Computed values

CaCu2O2 in I4_1/amd was studied in MACE-MPA-0 (machine-learned potential), where its formation energy from the elements equals -1.51 eV atom⁻¹.
Within DFT-LDA, GaB5N4As2 in P3m1 (pressure: 8 GPa) is found to have a mean atomic volume of 9.9 Å³ per atom.
Within MACE-MPA-0 (machine-learned potential), ordered Ga0.25Al0.75N in R-3m (ε_biax = -1.5% in the (11-20) plane) is found to have a mean atomic volume of 8.5 Å³ per atom.
An ultrathin sheet of ordered W0.5Mo0.5S2 (biaxially strained in plane by +2%) was studied in HSE06 hybrid DFT, where its E_vac − E_VBM equals 6.18 eV.
Within DFT-LDA, ordered Hf1.5Zr1.5CN in Pm is found to have a minimum first-shell distance around N of 2.197 Å and a largest N–ligand distance in the first coordination shell of 2.302 Å.
ordered Ba0.75Sr0.25Si2 in Cmmm was studied in PBEsol+SOC, where its calculated VBM–CBM gap equals 0.00 eV.
SrCd2P2 in P-3m1 was studied in SevenNet-l3i5 (machine-learned potential), where its mean atomic volume equals 24.4 Å³ per atom.
Within PET-MAD-S 1.6 (machine-learned potential), 2H-GaP is found to have a mean atomic volume of 20.2 Å³ per atom. In the lab, GaP (F-43m) shows a volume of 20.24 Å³/atom (diffraction).